DFT results

Formula; Symmetry; Case; Functional; Result; lab value
Si₂GeO₆; C222, orthorhombic; -1% biaxial strain in the (001) plane; DFT-PBE; mean electron mass 0.54 electron masses; -
Pd₄SiGe₃; I4mm, tetragonal; -2.4% uniaxial strain along [100], other dimensions held; WC; "density of states within about 0.2 eV of the Fermi level 0.263 states/eV per atom; energy relative to the unstrained cell 7.503 meV/atom; uniaxial stress, positive in tension -6.937 GPa"; -
RuRh; P2/m, monoclinic; +2.25% biaxial strain in the (010) plane; DFT-PBE; "lattice constant a 6.543 Å; lattice constant b 2.687 Å; lattice constant c 6.557 Å; density 11.80 g/cm³; mean distance to the nearest neighbour 2.665 Å; shortest distance from Rh to its first shell of neighbours 2.686 Å"; -
Ti3Nb2Cr3N8; Pm; -; SevenNet-0 (machine-learned potential); bulk modulus 188 GPa; -
MnFe₄Pt₂Ni₃; Pm, monoclinic; -; PET-OMat-S (machine-learned potential); volume 12.6 Å³ per atom; -
NaMnNiF₆; C2/c, monoclinic; -; PBE+U; volume 12.1 Å³ per atom; -
In₂GaAlO₆; Cm, monoclinic; -; MACE-MPA-0 (machine-learned potential); volume 12.3 Å³ per atom; -
GaAl₂PAs₂; P3m1, trigonal; +0.75% uniaxial strain along [0001]; DFT-r2SCAN; computed smallest direct gap 1.868 eV; -
VTiSi₂; Cmmm, orthorhombic; -; MS2; volume 13.7 Å³ per atom; -
NbSiGeC; R3m, rhombohedral; -; PW91; energy of formation 0.29 eV per atom; -
RbFe4O5F; C2/m; -; DFT-r2SCAN; net moment 0.00 μB per atom; -
CuPt-ordered In₂PAs; R3m, rhombohedral; -; PBE+D3; volume 27.6 Å³ per atom; -
glaucochroite (CaMnSiO₄); -; -; PBE+U; largest spin moment on one atom 4.630 μB; -
TiMoN₂; P-3m1, trigonal; at 10 GPa; DFT-PBEsol; lowest optical phonon at the zone centre (negative if imaginary) 245.6 cm⁻¹; -
RbAgF₃; Pm-3m, cubic; -0.5% uniaxial strain along [111]; DFT (LDA); volume 15.4 Å³ per atom; unstrained RbAgF3 (I4/mcm): volume 16.94 Å³/atom (diffraction)
In₂PBr; -; 2D slab, +2.4% biaxial strain in its plane; DFT-PBEsol; electron affinity 5.49 eV; -